Formula; Symmetry; System; Functional; Remark; Result; experiment
Mg2SnSiAs4; I-4; +2% biaxial strain in the (100) plane; BLYP+D3(BJ); -; electron effective mass 0.09 m_e; -
TiMnO4 (titanium manganese oxide); P21/c; -2% isotropic strain within the (001) plane; DFT (r2SCAN); -; magnetic moment per atom 0.00 Bohr magnetons per atom; -
intermetallic Ta3Pd; Cmmm; under 8 GPa pressure; DFT (LDA); -; "DOS within ~0.2 eV of EF 0.820 states/eV per atom; Fermi velocity averaged over the Fermi surface 4.578 10⁵ m/s"; -
ScInAl2N4 (scandium indium aluminum nitride); P3m1; -; GW (G0W0@PBEsol); -; computed energy band gap 2.79 eV; -
CuAlSnSe4 (copper aluminum tin selenide); Imma; -; DFT (PBEsol); -; mean atomic volume 22.0 Å3/atom; -
intermetallic Mn2Ga3; P4/m; FM state; MGGAC; -; "DOS within ~0.4 eV of EF 0.399 states/eV per atom; spin polarization near the Fermi level -20.57 %; maximum local spin moment 3.227 μB"; -
Pb2Mg3SnS6 (lead magnesium tin sulfide); P3m1; -; PET-OMat-S (machine-learned potential); -; ΔEf -0.91 eV atom⁻¹; -
intermetallic ZrCo3Al2; P4/mmm; -; DFT (r2SCAN); -; "C33 307.9 GPa; C44 88.23 GPa; isotropic Poisson ratio (VRH) 0.274; isotropic aggregate VP 6.642 km s⁻¹; vt (polycrystal) 3.705 km s⁻¹; Debye temperature ΘD from the average sound velocity 525.6 K"; -
M'-type lutetium tantalate; -; -; DFT (r2SCAN); -; "density 9.719 g/cm3; mean nearest-neighbor separation 1.972 angstrom; unit-cell edge length a 5.070 angstrom; length of lattice vector b 5.421 angstrom; lattice parameter c 5.251 angstrom; conventional unit-cell parameter β 96.14 degrees"; "a = 5.237, b = 5.424, c = 5.058 Å (M'-type fergusonite, P2/a, ceramic, P2/a setting, powder XRD, on the paper's own axes); LuTaO4 (phase not stated): density 9.75 g/cm³"
CsAsH; C2/m; -; PBEsol+D3(BJ); -; computed energy band gap 0.41 eV; -
PbNi2F6 (lead nickel fluoride); P-31m; -; DFT (r2SCAN); -; magnetic moment per atom 0.44 Bohr magnetons per atom; -
Ba2CuBr6 (barium copper bromide); I4/mmm; -; SevenNet-0 (machine-learned potential); -; "C11 36.01 GPa; C12 25.22 GPa; C13 22.78 GPa; C33 33.53 GPa; C44 -8.08 GPa"; -
LiAgSnN2; P-4m2; -; DFT (LDA); -; lowest zone-centre optic mode frequency (negative when imaginary) 41.77 cm-1; -
MgCuZn2Se4; I-42m; +2% uniaxial strain along [100]; PBEsol+DMFT; -; computed energy band gap 0.00 eV; -
Cr2AlN (chromium aluminum nitride); P63/mmc; -; DFT (PBEsol); -; ΔEf -0.44 eV atom⁻¹; -
Sr2Ga2Se5 (strontium gallium selenide); Ima2; -; evGW@r2SCAN; -; computed energy band gap 1.23 eV; -
CIN; R3m; -; r2SCAN+D3(BJ); -; computed energy band gap 4.67 eV; -
TaAgCu4; F-43m; on the lattice of TaRhCu4; SevenNet-l3i5 (machine-learned potential); -; "isotropic aggregate VP 5.180 km s⁻¹; vt (polycrystal) 2.255 km s⁻¹; Debye temperature ΘD from the average sound velocity 324.4 K"; -
AlBPSb; Pm; -3% isotropic strain within the (001) plane; N12; -; "DOS within ~0.2 eV of EF 0.201 states/eV per atom; strain energy Es 11.19 meV per atom; mean in-plane normal stress in the tension-positive convention -2.929 GPa"; -
AuTlI4 (gold thallium iodide); C2/m; -; mTASK; doubtful; hole effective mass mh* harmonically averaged over directions 1.776 m_e; -
intermetallic Ba6NiAu; P-31c; applied [1-100]–[0001] shear of +1.5%; DFT (r2SCAN); -; "DOS within ~0.4 eV of EF 0.911 states/eV per atom; strain energy Es 0.235 meV per atom; τ 0.099 GPa"; -
YLuCr2O8 (yttrium lutetium chromium oxide); I-4m2; FM state; DFT (r2SCAN); -; magnetic moment per atom 0.17 Bohr magnetons per atom; -
NaK2NF6; Fm-3m; -; SevenNet-0 (machine-learned potential); -; ΔEf -1.60 eV atom⁻¹; -
intermetallic SrPdAl3; I4mm; -; DFT (r2SCAN); -; ΔEf -0.56 eV atom⁻¹; -